Relaxed structures from a DFT study of Co on C's site in Si2CN4 (Aea2)

They can include metastable forms and reference structures, such as a clean host or a free molecule. Learned potentials proposed many of the starting structures, and made any amorphous part.

A periodic cell (C11CoN48Si24, charge -1, atomic moments summing to 1.9 μB), relaxed in r2SCAN with forces of up to 0.34 eV/Å left:
84
Lattice="10.9346 0 0 5.4673 -6.963 -7.2743 5.4673 6.963 -7.2743" pbc="T T T"
C 16.402 -0.001 -14.349
Co 10.82 -0.05 -13.605
N 13.943 -1.157 -11.855
C 13.723 0.026 -11.871
C 19.078 -0.028 -11.862
N 18.836 1.151 -11.86
N 19.302 -1.213 -11.78
N 13.533 1.217 -11.799
Si 7.656 -4.16 -9.715
Si 13.162 -4.116 -9.71
Si 10.404 -2.835 -9.718
Si 15.885 -2.813 -9.722
Si 11.47 2.826 -9.714
Si 16.918 2.825 -9.719
Si 8.712 4.12 -9.71
Si 14.212 4.168 -9.712
N 10.743 -1.194 -9.47
N 16.264 -1.188 -9.477
C 10.938 -0.004 -9.495
C 16.397 0.008 -9.499
N 11.132 1.186 -9.46
N 16.529 1.204 -9.461
N 11.64 -3.77 -8.959
N 17.099 -3.758 -8.963
N 8.896 -3.214 -8.966
N 14.365 -3.133 -8.961
N 7.504 3.146 -8.96
N 12.977 3.211 -8.968
N 10.232 3.765 -8.96
N 15.708 3.776 -8.964
Si 5.904 -4.121 -7.275
Si 11.48 -4.141 -7.289
Si 8.713 -2.865 -7.29
Si 14.193 -2.761 -7.283
Si 7.674 2.761 -7.284
Si 13.164 2.867 -7.292
Si 10.392 4.138 -7.29
Si 15.975 4.133 -7.275
N 13.654 -1.165 -7.073
C 8.263 -0.039 -7.085
C 13.618 0.041 -7.073
N 8.222 1.166 -7.097
N 11.101 -5.77 -7.045
N 8.318 -1.243 -7.017
N 13.565 1.245 -7.015
N 10.768 5.769 -7.047
N 15.966 -5.485 -6.933
N 5.968 5.473 -6.943
N 7.488 -3.831 -6.556
N 14.385 3.835 -6.554
N 12.992 -3.774 -6.537
N 10.24 -3.197 -6.542
N 15.741 -2.936 -6.547
N 6.122 2.925 -6.549
N 11.636 3.197 -6.544
N 8.879 3.77 -6.541
Si 13.12 -4.164 -4.869
Si 7.647 -4.144 -4.872
Si 10.385 -2.816 -4.869
Si 11.479 2.823 -4.87
Si 14.226 4.139 -4.87
Si 8.744 4.166 -4.874
Si 4.915 -2.784 -4.846
Si 6.024 2.774 -4.847
C 10.932 0.005 -4.657
N 10.767 -1.188 -4.638
N 11.095 1.198 -4.625
C 5.468 -0.003 -4.454
N 5.209 -1.178 -4.42
N 5.727 1.172 -4.402
N 6.145 -3.757 -4.111
N 11.611 -3.769 -4.12
N 3.415 -3.232 -4.107
N 8.865 -3.153 -4.125
N 7.524 3.223 -4.109
N 13.001 3.159 -4.129
N 4.794 3.75 -4.115
N 10.256 3.781 -4.123
N 2.879 -1.214 -2.211
N 8.375 -1.167 -2.173
C 2.695 -0.024 -2.21
C 8.237 0.031 -2.207
N 2.528 1.17 -2.173
N 8.08 1.225 -2.202

A periodic cell (C11CoN48Si24, charge -1, atomic moments summing to 3.4 μB), relaxed in r2SCAN with forces of up to 0.54 eV/Å left:
84
Lattice="10.9346 0 0 5.4673 -6.963 -7.2743 5.4673 6.963 -7.2743" pbc="T T T"
C 16.372 0.02 -14.327
Co 10.456 -0.198 -13.475
N 19.77 -1.042 -12.18
C 19.219 0.039 -11.978
C 13.677 0.031 -11.864
N 13.892 -1.156 -11.806
N 18.734 1.121 -11.777
N 13.486 1.221 -11.836
Si 7.673 -4.114 -9.71
Si 13.158 -4.149 -9.705
Si 15.887 -2.855 -9.691
Si 10.419 -2.836 -9.723
Si 11.436 2.85 -9.733
Si 16.922 2.792 -9.727
Si 8.695 4.142 -9.714
Si 14.196 4.127 -9.703
N 10.77 -1.188 -9.523
N 16.316 -1.239 -9.455
C 10.913 0.011 -9.543
C 16.456 -0.044 -9.505
N 16.615 1.148 -9.502
N 11.044 1.21 -9.519
N 11.642 -3.775 -8.95
N 8.906 -3.168 -8.955
N 7.49 3.172 -8.956
N 12.943 3.186 -8.968
N 15.676 3.672 -8.97
N 10.214 3.795 -8.956
N 17.089 -3.836 -8.943
N 14.363 -3.178 -8.95
Si 11.471 -4.131 -7.276
Si 8.725 -2.823 -7.279
Si 14.187 -2.785 -7.28
Si 7.688 2.779 -7.284
Si 13.131 2.823 -7.298
Si 15.969 4.043 -7.291
Si 10.373 4.159 -7.284
Si 5.918 -4.145 -7.218
N 13.56 -1.221 -7.09
C 8.32 0.004 -7.088
C 13.52 -0.016 -7.094
N 8.311 1.209 -7.114
N 11.041 -5.746 -7.013
N 8.354 -1.198 -7.008
N 13.45 1.185 -7.044
N 5.77 5.492 -7.034
N 10.771 5.785 -7.031
N 5.264 -5.524 -6.612
N 15.743 -2.9 -6.57
N 14.389 3.724 -6.556
N 7.504 -3.777 -6.545
N 13.007 -3.833 -6.534
N 10.259 -3.146 -6.537
N 6.137 2.861 -6.547
N 11.617 3.209 -6.545
N 8.857 3.821 -6.526
Si 13.095 -4.168 -4.856
Si 7.639 -4.121 -4.874
Si 4.888 -2.777 -4.862
Si 10.381 -2.775 -4.858
Si 11.497 2.874 -4.864
Si 14.284 4.162 -4.912
Si 6.042 2.732 -4.845
Si 8.735 4.178 -4.847
N 10.737 -1.136 -4.604
C 10.99 0.043 -4.613
N 11.255 1.221 -4.573
N 5.089 -1.164 -4.393
C 5.443 -0.016 -4.423
N 5.794 1.135 -4.362
N 6.144 -3.7 -4.115
N 11.599 -3.745 -4.117
N 3.403 -3.259 -4.105
N 8.868 -3.149 -4.12
N 7.531 3.2 -4.103
N 12.978 3.366 -4.096
N 4.805 3.705 -4.113
N 10.248 3.774 -4.103
C 2.726 0.011 -2.294
N 2.649 1.216 -2.333
N 2.833 -1.189 -2.239
C 8.238 -0.005 -2.182
N 8.075 1.191 -2.176
N 8.386 -1.201 -2.14

A periodic cell (C11CoN48Si24, charge +1), relaxed in r2SCAN with forces of up to 0.13 eV/Å left:
84
Lattice="10.9346 0 0 5.4673 -6.963 -7.2743 5.4673 6.963 -7.2743" pbc="T T T"
C 16.345 0.036 -14.294
Co 10.399 -0.138 -13.55
N 19.883 -0.946 -12.335
C 19.263 0.105 -12.056
N 13.808 -1.194 -11.819
C 13.662 0.002 -11.838
N 13.511 1.199 -11.79
N 18.76 1.155 -11.814
Si 13.142 -4.167 -9.688
Si 7.697 -4.095 -9.733
Si 15.877 -2.86 -9.691
Si 10.424 -2.803 -9.695
Si 11.42 2.847 -9.707
Si 16.943 2.767 -9.74
Si 14.186 4.135 -9.697
Si 8.694 4.169 -9.705
N 10.767 -1.169 -9.462
C 16.469 -0.065 -9.496
C 10.894 0.031 -9.48
N 16.642 1.126 -9.537
N 16.319 -1.258 -9.402
N 11.003 1.231 -9.446
N 7.495 3.173 -8.952
N 12.94 3.194 -8.965
N 15.681 3.636 -8.97
N 10.216 3.839 -8.956
N 17.095 -3.861 -8.941
N 11.632 -3.772 -8.942
N 8.902 -3.156 -8.944
N 14.362 -3.195 -8.944
Si 11.45 -4.128 -7.269
Si 8.733 -2.822 -7.267
Si 14.183 -2.807 -7.283
Si 7.715 2.76 -7.29
Si 13.072 2.798 -7.302
Si 15.877 3.844 -7.307
Si 10.368 4.186 -7.276
Si 5.996 -4.095 -7.244
C 13.585 -0.02 -7.068
N 8.231 1.173 -7.083
N 13.411 1.17 -7.082
N 11.016 -5.73 -6.99
N 8.252 -1.235 -6.959
N 13.741 -1.213 -6.998
C 8.24 -0.032 -7.049
N 10.741 5.802 -6.977
N 5.406 5.473 -6.926
N 5.29 -5.564 -6.599
N 7.533 -3.841 -6.532
N 12.993 -3.819 -6.531
N 10.261 -3.117 -6.525
N 15.723 -3.073 -6.535
N 6.166 2.946 -6.522
N 11.598 3.222 -6.531
N 14.364 3.668 -6.536
N 8.855 3.806 -6.523
Si 13.08 -4.103 -4.853
Si 10.374 -2.735 -4.85
Si 14.297 4.202 -4.911
Si 7.664 -4.15 -4.837
Si 4.916 -2.811 -4.833
Si 6.02 2.752 -4.808
Si 11.5 2.896 -4.85
Si 8.72 4.148 -4.839
N 10.711 -1.098 -4.593
C 11.014 0.072 -4.598
N 5.222 -1.199 -4.495
C 5.429 -0.015 -4.498
N 11.333 1.238 -4.549
N 5.623 1.171 -4.422
N 6.142 -3.772 -4.107
N 11.594 -3.718 -4.108
N 3.407 -3.229 -4.099
N 8.862 -3.134 -4.108
N 7.529 3.15 -4.093
N 12.979 3.454 -4.093
N 4.816 3.788 -4.106
N 10.234 3.775 -4.095
N 2.677 1.24 -2.397
C 2.741 0.036 -2.326
N 2.807 -1.167 -2.222
N 8.473 -1.199 -2.061
C 8.245 -0.015 -2.134
N 8.028 1.17 -2.133

A periodic cell (C11CoN48Si24, charge +1, atomic moments summing to 1.9 μB), relaxed in r2SCAN with forces of up to 0.28 eV/Å left:
84
Lattice="10.9346 0 0 5.4673 -6.963 -7.2743 5.4673 6.963 -7.2743" pbc="T T T"
C 16.358 0.028 -14.302
Co 10.444 -0.194 -13.451
N 19.851 -0.981 -12.306
C 19.252 0.083 -12.026
C 13.672 0.008 -11.854
N 13.797 -1.192 -11.837
N 13.54 1.206 -11.804
N 18.785 1.15 -11.792
Si 13.138 -4.164 -9.696
Si 7.695 -4.095 -9.737
Si 15.875 -2.851 -9.697
Si 10.42 -2.811 -9.704
Si 11.429 2.838 -9.718
Si 16.941 2.781 -9.736
Si 14.18 4.138 -9.704
Si 8.707 4.176 -9.714
N 10.778 -1.178 -9.479
C 10.899 0.022 -9.489
C 16.454 -0.049 -9.488
N 16.632 1.141 -9.517
N 11.002 1.223 -9.46
N 16.298 -1.243 -9.405
N 17.096 -3.85 -8.954
N 8.898 -3.146 -8.95
N 7.501 3.187 -8.967
N 12.946 3.179 -8.972
N 15.68 3.668 -8.979
N 10.227 3.83 -8.966
N 11.627 -3.778 -8.946
N 14.359 -3.197 -8.95
Si 6.007 -4.127 -7.263
Si 11.448 -4.134 -7.271
Si 8.736 -2.805 -7.273
Si 14.189 -2.821 -7.283
Si 7.707 2.794 -7.303
Si 13.088 2.789 -7.306
Si 15.877 3.934 -7.319
Si 10.381 4.178 -7.287
C 8.219 -0.01 -7.052
C 13.601 -0.03 -7.064
N 8.173 1.194 -7.079
N 13.426 1.16 -7.077
N 11.013 -5.736 -6.987
N 8.271 -1.212 -6.969
N 13.764 -1.222 -6.991
N 5.619 5.489 -7.014
N 10.774 5.792 -6.995
N 5.415 -5.642 -6.655
N 14.361 3.691 -6.554
N 7.535 -3.818 -6.54
N 12.992 -3.832 -6.537
N 10.262 -3.115 -6.533
N 15.725 -3.126 -6.545
N 6.163 3.02 -6.524
N 11.602 3.204 -6.543
N 8.866 3.811 -6.533
Si 13.082 -4.109 -4.855
Si 4.919 -2.824 -4.852
Si 10.376 -2.739 -4.855
Si 11.49 2.888 -4.861
Si 8.722 4.153 -4.851
Si 14.278 4.176 -4.918
Si 7.67 -4.147 -4.849
Si 6.019 2.762 -4.818
N 10.728 -1.109 -4.587
C 5.442 -0.021 -4.557
C 11.005 0.066 -4.597
N 5.256 -1.208 -4.546
N 5.619 1.169 -4.498
N 11.298 1.238 -4.55
N 6.144 -3.783 -4.12
N 11.592 -3.729 -4.114
N 3.408 -3.226 -4.109
N 8.86 -3.127 -4.116
N 7.528 3.156 -4.1
N 12.972 3.425 -4.103
N 4.805 3.779 -4.114
N 10.235 3.785 -4.103
N 2.683 1.245 -2.389
C 2.754 0.041 -2.326
N 2.836 -1.16 -2.234
N 8.023 1.171 -2.151
N 8.447 -1.2 -2.054
C 8.23 -0.015 -2.142

A periodic cell (C11CoN48Si24, charge +1, atomic moments summing to 3.2 μB), relaxed in r2SCAN with forces of up to 0.40 eV/Å left:
84
Lattice="10.9346 0 0 5.4673 -6.963 -7.2743 5.4673 6.963 -7.2743" pbc="T T T"
C 16.379 0.019 -14.304
Co 10.09 -0.009 -13.37
N 19.747 -1.046 -12.221
C 19.188 0.042 -11.972
C 13.67 -0.002 -11.869
N 13.801 -1.2 -11.844
N 13.533 1.195 -11.823
N 18.83 1.171 -11.816
Si 13.152 -4.162 -9.707
Si 7.702 -4.104 -9.731
Si 10.435 -2.818 -9.703
Si 15.884 -2.834 -9.709
Si 11.45 2.832 -9.712
Si 16.945 2.811 -9.716
Si 14.2 4.142 -9.7
Si 8.726 4.167 -9.711
N 10.789 -1.182 -9.488
C 10.917 0.017 -9.491
C 16.438 -0.022 -9.495
N 11.022 1.217 -9.456
N 16.612 1.17 -9.517
N 16.287 -1.217 -9.424
N 17.112 -3.815 -8.972
N 8.911 -3.153 -8.961
N 14.373 -3.198 -8.959
N 7.523 3.176 -8.967
N 12.976 3.166 -8.975
N 15.718 3.747 -8.954
N 10.248 3.83 -8.969
N 11.644 -3.782 -8.949
Si 6.015 -4.134 -7.292
Si 11.455 -4.137 -7.278
Si 8.74 -2.817 -7.283
Si 14.201 -2.834 -7.294
Si 7.717 2.79 -7.298
Si 13.108 2.782 -7.308
Si 15.891 4.013 -7.28
Si 10.404 4.166 -7.288
C 8.23 -0.018 -7.055
C 13.627 -0.036 -7.056
N 8.178 1.186 -7.066
N 13.448 1.153 -7.06
N 11.035 -5.745 -6.991
N 8.28 -1.221 -6.987
N 13.799 -1.228 -6.991
N 10.793 5.783 -6.992
N 5.359 -5.683 -6.903
N 5.39 5.645 -6.826
N 7.544 -3.839 -6.549
N 12.996 -3.826 -6.535
N 15.725 -3.159 -6.54
N 10.265 -3.128 -6.531
N 6.18 3.057 -6.544
N 11.62 3.187 -6.543
N 14.373 3.69 -6.547
N 8.887 3.808 -6.54
Si 7.682 -4.156 -4.857
Si 13.094 -4.079 -4.854
Si 4.947 -2.832 -4.855
Si 10.38 -2.754 -4.855
Si 11.487 2.87 -4.861
Si 8.729 4.149 -4.859
Si 14.279 4.127 -4.9
Si 6.034 2.769 -4.847
N 5.278 -1.214 -4.568
N 10.716 -1.123 -4.584
C 5.472 -0.027 -4.586
C 10.984 0.053 -4.596
N 5.656 1.162 -4.537
N 11.264 1.226 -4.548
N 6.158 -3.805 -4.118
N 11.606 -3.728 -4.106
N 3.428 -3.213 -4.111
N 8.873 -3.146 -4.11
N 7.537 3.151 -4.11
N 12.975 3.37 -4.102
N 4.817 3.76 -4.108
N 10.247 3.797 -4.114
C 2.749 0.028 -2.288
N 2.664 1.232 -2.318
N 2.839 -1.174 -2.219
C 8.22 -0.015 -2.155
N 8.02 1.172 -2.16
N 8.417 -1.203 -2.078

A periodic cell (C11CoN48Si24, charge +3), relaxed in r2SCAN with forces of up to 0.24 eV/Å left:
84
Lattice="10.9346 0 0 5.4673 -6.963 -7.2743 5.4673 6.963 -7.2743" pbc="T T T"
C 16.334 0.039 -14.291
Co 10.424 -0.154 -13.522
N 19.92 -0.919 -12.379
C 19.295 0.13 -12.063
N 13.826 -1.201 -11.851
C 13.684 -0.003 -11.845
N 13.533 1.194 -11.774
N 18.8 1.176 -11.806
Si 16.96 2.753 -9.754
Si 13.13 -4.185 -9.695
Si 7.701 -4.089 -9.738
Si 15.863 -2.87 -9.696
Si 10.423 -2.808 -9.696
Si 11.422 2.84 -9.71
Si 14.19 4.118 -9.703
Si 8.699 4.18 -9.71
N 16.71 1.099 -9.588
N 10.762 -1.172 -9.455
C 16.467 -0.078 -9.502
C 10.906 0.025 -9.459
N 16.245 -1.257 -9.365
N 11.036 1.224 -9.417
N 7.501 3.176 -8.96
N 12.934 3.205 -8.968
N 15.674 3.585 -8.982
N 10.218 3.831 -8.966
N 17.094 -3.858 -8.948
N 11.627 -3.784 -8.946
N 8.906 -3.156 -8.946
N 14.36 -3.235 -8.947
Si 6.016 -4.085 -7.253
Si 11.455 -4.13 -7.271
Si 8.742 -2.831 -7.272
Si 14.184 -2.811 -7.296
Si 7.713 2.773 -7.295
Si 13.073 2.803 -7.306
Si 15.859 3.834 -7.331
Si 10.371 4.181 -7.289
C 13.6 -0.013 -7.077
N 8.129 1.165 -7.061
N 13.4 1.174 -7.067
N 11.06 -5.735 -6.954
N 8.306 -1.235 -6.957
N 13.781 -1.204 -7.035
C 8.218 -0.036 -7.04
N 5.383 5.492 -7.005
N 10.679 5.814 -7.003
N 5.332 -5.576 -6.553
N 7.543 -3.848 -6.531
N 12.993 -3.81 -6.538
N 10.266 -3.126 -6.527
N 15.723 -3.096 -6.549
N 6.17 3.015 -6.525
N 11.604 3.235 -6.542
N 14.362 3.686 -6.542
N 8.872 3.786 -6.531
Si 13.097 -4.075 -4.861
Si 10.388 -2.733 -4.856
Si 11.497 2.912 -4.864
Si 14.291 4.2 -4.912
Si 7.68 -4.158 -4.837
Si 4.932 -2.817 -4.847
Si 6.012 2.771 -4.817
Si 8.713 4.127 -4.848
N 10.707 -1.087 -4.616
C 5.455 -0.018 -4.558
C 11.012 0.083 -4.615
N 11.334 1.248 -4.558
N 5.321 -1.215 -4.545
N 5.582 1.178 -4.516
N 6.143 -3.806 -4.119
N 11.609 -3.713 -4.114
N 3.417 -3.196 -4.108
N 8.869 -3.125 -4.117
N 7.519 3.14 -4.093
N 12.971 3.462 -4.096
N 4.811 3.8 -4.107
N 10.224 3.771 -4.099
N 2.672 1.246 -2.434
C 2.755 0.046 -2.34
N 2.837 -1.154 -2.212
N 7.969 1.133 -2.157
C 8.258 -0.036 -2.141
N 8.561 -1.205 -2.049

A periodic cell (C11CoN48Si24, charge +3, atomic moments summing to 1.7 μB), relaxed in r2SCAN with forces of up to 0.27 eV/Å left:
84
Lattice="10.9346 0 0 5.4673 -6.963 -7.2743 5.4673 6.963 -7.2743" pbc="T T T"
C 16.346 0.037 -14.292
Co 10.43 -0.164 -13.489
N 19.914 -0.926 -12.371
C 19.292 0.128 -12.061
N 13.833 -1.2 -11.839
C 13.68 -0.004 -11.845
N 13.508 1.191 -11.784
N 18.809 1.181 -11.816
Si 16.962 2.755 -9.762
Si 13.129 -4.185 -9.701
Si 7.697 -4.089 -9.742
Si 15.862 -2.867 -9.697
Si 10.422 -2.807 -9.697
Si 11.428 2.837 -9.711
Si 14.192 4.123 -9.711
Si 8.703 4.181 -9.708
N 16.706 1.102 -9.576
N 10.76 -1.172 -9.456
C 16.46 -0.074 -9.498
C 10.911 0.024 -9.456
N 16.235 -1.253 -9.367
N 11.05 1.221 -9.411
N 17.096 -3.849 -8.956
N 8.904 -3.159 -8.951
N 7.497 3.189 -8.967
N 12.938 3.211 -8.967
N 15.671 3.582 -8.988
N 10.219 3.82 -8.966
N 11.63 -3.778 -8.948
N 14.361 -3.244 -8.947
Si 6.021 -4.105 -7.268
Si 11.452 -4.13 -7.272
Si 8.736 -2.825 -7.277
Si 14.187 -2.822 -7.296
Si 7.715 2.778 -7.306
Si 13.068 2.8 -7.308
Si 15.861 3.852 -7.337
Si 10.363 4.185 -7.288
C 13.618 -0.016 -7.074
N 8.126 1.17 -7.074
N 13.407 1.17 -7.064
N 11.065 -5.736 -6.961
N 8.296 -1.23 -6.961
N 13.809 -1.205 -7.032
C 8.21 -0.032 -7.046
N 5.433 5.497 -7.018
N 10.695 5.81 -7
N 5.334 -5.59 -6.595
N 7.537 -3.842 -6.53
N 12.992 -3.806 -6.54
N 10.258 -3.125 -6.53
N 15.723 -3.131 -6.545
N 6.175 3.032 -6.523
N 11.598 3.232 -6.543
N 14.365 3.678 -6.546
N 8.862 3.791 -6.528
Si 13.088 -4.075 -4.863
Si 10.376 -2.729 -4.86
Si 11.508 2.906 -4.864
Si 14.292 4.204 -4.914
Si 7.666 -4.157 -4.839
Si 4.923 -2.817 -4.844
Si 6.012 2.771 -4.814
Si 8.725 4.13 -4.846
N 5.312 -1.213 -4.552
N 10.689 -1.084 -4.588
C 5.46 -0.019 -4.563
C 10.997 0.085 -4.593
N 5.6 1.176 -4.507
N 11.321 1.249 -4.538
N 6.136 -3.799 -4.12
N 11.599 -3.705 -4.122
N 3.411 -3.201 -4.106
N 8.864 -3.139 -4.123
N 7.523 3.147 -4.101
N 12.976 3.466 -4.098
N 4.811 3.798 -4.109
N 10.237 3.771 -4.102
N 2.656 1.242 -2.408
C 2.75 0.043 -2.319
N 2.844 -1.156 -2.194
N 7.97 1.135 -2.154
C 8.257 -0.034 -2.138
N 8.562 -1.202 -2.042

A periodic cell (C11CoN48Si24, charge -3, atomic moments summing to 1.9 μB), relaxed in r2SCAN with forces of up to 0.36 eV/Å left:
84
Lattice="10.9346 0 0 5.4673 -6.963 -7.2743 5.4673 6.963 -7.2743" pbc="T T T"
C 16.438 -0.052 -14.318
Co 10.352 0.284 -13.314
C 19.715 -0.063 -12.313
N 19.494 1.204 -12.063
N 19.119 -1.142 -11.883
N 13.997 -1.219 -11.779
C 13.708 -0.041 -11.72
N 13.486 1.132 -11.567
N 17.111 2.974 -11.406
Si 14.164 4.015 -9.812
Si 13.101 -4.216 -9.741
Si 7.694 -4.103 -9.667
Si 15.865 -2.929 -9.697
Si 10.416 -2.787 -9.74
Si 16.911 2.744 -9.702
Si 11.421 2.853 -9.726
Si 8.686 4.173 -9.709
N 16.208 -1.282 -9.464
N 10.948 -1.193 -9.515
C 16.42 -0.092 -9.454
C 10.958 0.016 -9.528
N 10.988 1.22 -9.464
N 16.629 1.093 -9.363
N 11.597 -3.822 -8.98
N 14.339 -3.282 -8.972
N 8.896 -3.063 -8.964
N 7.482 3.195 -8.959
N 15.666 3.712 -8.997
N 17.084 -3.864 -8.912
N 12.927 3.149 -8.949
N 10.196 3.793 -8.94
Si 11.475 -4.181 -7.295
Si 14.149 -2.853 -7.31
Si 8.844 -2.628 -7.283
Si 13.114 2.791 -7.284
Si 7.602 2.898 -7.272
Si 10.391 4.105 -7.262
Si 15.786 4.292 -7.317
Si 6.085 -3.992 -7.166
N 13.589 -1.254 -7.198
N 8.919 -0.923 -7.179
C 13.538 -0.052 -7.147
C 8.417 0.168 -7.088
N 16.016 5.902 -7.092
N 11.082 -5.816 -7.045
N 13.468 1.147 -7.05
N 10.855 5.711 -6.999
N 7.943 1.269 -6.941
N 15.67 -3.019 -6.554
N 6.1 3.264 -6.561
N 12.985 -3.857 -6.548
N 7.518 -3.27 -6.504
N 10.29 -3.212 -6.546
N 11.574 3.08 -6.521
N 14.308 3.724 -6.524
N 8.862 3.822 -6.521
N 6.241 -5.33 -6.183
Si 7.374 -4.388 -5.091
Si 13.231 -4.298 -4.872
Si 5.937 2.894 -4.905
Si 14.132 4.229 -4.878
Si 10.377 -3.004 -4.836
Si 4.869 -2.753 -4.845
Si 11.483 2.7 -4.836
Si 8.738 4.117 -4.83
C 10.994 -0.161 -4.587
C 5.365 0.078 -4.624
N 11.201 1.037 -4.595
N 5.542 1.268 -4.649
N 10.8 -1.35 -4.529
N 5.172 -1.108 -4.537
N 8.859 -3.381 -4.169
N 6.111 -3.651 -4.068
N 3.342 -3.109 -4.113
N 7.468 3.18 -4.128
N 12.968 3.163 -4.082
N 10.226 3.62 -4.088
N 4.737 3.832 -4.122
N 8.292 -1.284 -2.367
C 8.139 -0.095 -2.324
N 7.956 1.104 -2.26
N 2.864 -1.159 -2.112
C 2.776 0.045 -2.147
N 2.725 1.252 -2.14

A periodic cell (C11CoN48Si24, charge -2, atomic moments summing to 2.7 μB), relaxed in r2SCAN with forces of up to 0.39 eV/Å left:
84
Lattice="10.9346 0 0 5.4673 -6.963 -7.2743 5.4673 6.963 -7.2743" pbc="T T T"
C 16.46 -0.052 -14.312
Co 10.206 0.42 -13.395
N 19.503 1.175 -12.265
C 19.617 -0.1 -12.211
N 13.999 -1.226 -11.793
N 19.112 -1.182 -11.787
C 13.728 -0.045 -11.755
N 13.521 1.134 -11.622
N 17.118 2.949 -11.408
Si 14.171 4.033 -9.81
Si 13.109 -4.207 -9.742
Si 7.701 -4.131 -9.654
Si 15.878 -2.932 -9.699
Si 10.418 -2.785 -9.73
Si 16.908 2.741 -9.692
Si 11.433 2.864 -9.723
Si 8.693 4.152 -9.705
N 16.247 -1.288 -9.475
N 10.925 -1.185 -9.492
C 16.422 -0.093 -9.451
C 10.955 0.023 -9.524
N 10.993 1.228 -9.496
N 16.602 1.099 -9.356
N 11.602 -3.817 -8.984
N 14.347 -3.268 -8.976
N 8.896 -3.072 -8.962
N 7.488 3.173 -8.959
N 15.678 3.738 -8.987
N 17.086 -3.886 -8.915
N 12.939 3.16 -8.946
N 10.206 3.798 -8.936
Si 11.482 -4.178 -7.304
Si 14.17 -2.824 -7.32
Si 8.837 -2.646 -7.28
Si 13.127 2.802 -7.281
Si 7.599 2.9 -7.266
Si 10.402 4.106 -7.257
Si 15.777 4.326 -7.316
Si 6.078 -4.027 -7.173
N 13.624 -1.228 -7.187
N 8.837 -0.945 -7.138
C 13.582 -0.025 -7.135
C 8.352 0.155 -7.058
N 15.902 5.97 -7.075
N 11.128 -5.817 -7.039
N 13.528 1.174 -7.035
N 10.865 5.712 -6.984
N 7.885 1.262 -6.925
N 12.992 -3.819 -6.558
N 15.688 -3.023 -6.557
N 6.107 3.346 -6.555
N 7.534 -3.36 -6.515
N 10.293 -3.217 -6.549
N 11.588 3.078 -6.522
N 8.873 3.806 -6.524
N 14.306 3.767 -6.512
N 6.185 -5.358 -6.16
Si 7.397 -4.377 -5.064
Si 13.213 -4.265 -4.903
Si 4.883 -2.746 -4.85
Si 5.95 2.904 -4.908
Si 10.382 -3.009 -4.84
Si 11.484 2.677 -4.841
Si 8.753 4.108 -4.833
Si 14.137 4.178 -4.846
N 5.536 1.276 -4.693
C 11.002 -0.18 -4.587
C 5.346 0.088 -4.645
N 11.188 1.02 -4.605
N 10.83 -1.372 -4.517
N 5.133 -1.095 -4.541
N 8.864 -3.379 -4.165
N 6.129 -3.632 -4.066
N 3.368 -3.172 -4.107
N 12.973 3.125 -4.075
N 7.476 3.181 -4.131
N 10.241 3.613 -4.089
N 4.748 3.838 -4.118
N 8.3 -1.271 -2.364
C 8.151 -0.081 -2.32
N 7.979 1.119 -2.245
N 2.845 -1.183 -2.143
C 2.774 0.022 -2.149
N 2.733 1.229 -2.108

A periodic cell (C11CoN48Si24, atomic moments summing to 2.6 μB), relaxed in r2SCAN with forces of up to 0.31 eV/Å left:
84
Lattice="10.9346 0 0 5.4673 -6.963 -7.2743 5.4673 6.963 -7.2743" pbc="T T T"
C 16.373 0.014 -14.325
Co 10.316 -0.122 -13.456
N 19.779 -1.027 -12.222
C 19.196 0.041 -11.974
C 13.679 0.024 -11.865
N 13.859 -1.168 -11.831
N 18.725 1.119 -11.764
N 13.51 1.217 -11.82
Si 7.686 -4.114 -9.729
Si 13.164 -4.144 -9.704
Si 10.43 -2.834 -9.715
Si 15.893 -2.835 -9.702
Si 11.45 2.835 -9.722
Si 16.922 2.81 -9.717
Si 8.706 4.142 -9.715
Si 14.197 4.147 -9.702
N 10.776 -1.191 -9.509
C 10.915 0.008 -9.527
C 16.435 -0.021 -9.488
N 11.037 1.207 -9.502
N 16.563 1.177 -9.487
N 16.321 -1.221 -9.437
N 17.102 -3.823 -8.954
N 8.911 -3.175 -8.96
N 14.373 -3.169 -8.951
N 7.503 3.165 -8.959
N 12.968 3.171 -8.973
N 15.7 3.739 -8.962
N 10.23 3.803 -8.966
N 11.647 -3.782 -8.949
Si 5.973 -4.131 -7.257
Si 11.467 -4.143 -7.277
Si 8.741 -2.827 -7.283
Si 14.191 -2.813 -7.277
Si 7.703 2.776 -7.29
Si 13.119 2.798 -7.303
Si 15.931 4.038 -7.282
Si 10.391 4.158 -7.291
C 8.277 -0.015 -7.069
C 13.569 -0.032 -7.061
N 8.246 1.19 -7.083
N 13.451 1.165 -7.058
N 11.023 -5.749 -7.014
N 8.321 -1.218 -6.998
N 13.663 -1.233 -7.005
N 10.792 5.778 -7.02
N 5.631 5.542 -6.891
N 5.239 -5.557 -6.732
N 15.741 -3.024 -6.551
N 14.378 3.707 -6.56
N 13.007 -3.851 -6.53
N 7.529 -3.812 -6.549
N 10.268 -3.143 -6.534
N 6.158 2.955 -6.548
N 11.617 3.196 -6.541
N 8.875 3.81 -6.537
Si 7.662 -4.132 -4.862
Si 4.91 -2.805 -4.852
Si 10.386 -2.76 -4.857
Si 11.495 2.878 -4.858
Si 8.733 4.171 -4.859
Si 14.287 4.152 -4.918
Si 13.085 -4.147 -4.846
Si 6.043 2.753 -4.847
N 10.745 -1.127 -4.607
C 10.996 0.053 -4.61
N 11.261 1.23 -4.557
N 5.136 -1.182 -4.469
C 5.447 -0.02 -4.502
N 5.752 1.143 -4.454
N 6.152 -3.743 -4.115
N 11.599 -3.736 -4.107
N 3.416 -3.267 -4.105
N 8.871 -3.136 -4.118
N 7.535 3.191 -4.104
N 12.987 3.374 -4.106
N 4.809 3.729 -4.112
N 10.246 3.792 -4.11
C 2.737 0.012 -2.31
N 2.648 1.216 -2.347
N 2.84 -1.189 -2.246
C 8.226 0.001 -2.174
N 8.08 1.197 -2.177
N 8.363 -1.196 -2.111
